hexagonal ReRu₂ (No. 194) | r2SCAN meta-GGA | resistivity ρ at 300 K: 9.2 μΩ-cm
tetragonal YNiHgGe₂ (No. 119), +2.25% biaxial strain in the (001) plane, other dimensions held | r²SCAN-L | electronic DOS in a window of about ±0.2 eV centered on the Fermi energy: 0.287 states/eV per atom | energy difference ΔE with respect to the unstrained lattice: 9.805 meV per atom | average in-plane normal stress (+ tensile, − compressive): 3.918 GPa
orthorhombic K₃VO₄ (No. 44) | PET-OMat-S (machine-learned potential) | V/N: 20.9 Å³/atom; vs lab value: K3VO4 (I-42m): volume 17.82 Å³/atom (diffraction)
hexagonal BaHSI (No. 186) | HSE06 hybrid DFT | calculated lowest direct bandgap: 5.028 eV | Hill shear modulus: 6.61 GPa | E_VRH: 17.62 GPa | elastic stiffness coefficient c11: 28.65 GPa | elastic stiffness coefficient c12: 17.99 GPa | elastic stiffness coefficient c13: 10.86 GPa
ZrSc2Pt3Pd3In3 (Imm2), +2% biaxial strain in the (100) plane | HISS | V/N: 17.9 Å³/atom
monoclinic InAu₂Sb (No. 6), -0.75% uniaxial strain along [010] | rev-vdW-DF2 | V/N: 22.6 Å³/atom
tetragonal Y₂IrSi₂ (No. 127) | r²SCAN-L | ΔEf: -0.95 eV atom⁻¹
orthorhombic Ta₅Al (No. 65) | WC | calculated VBM–CBM gap: 0.00 eV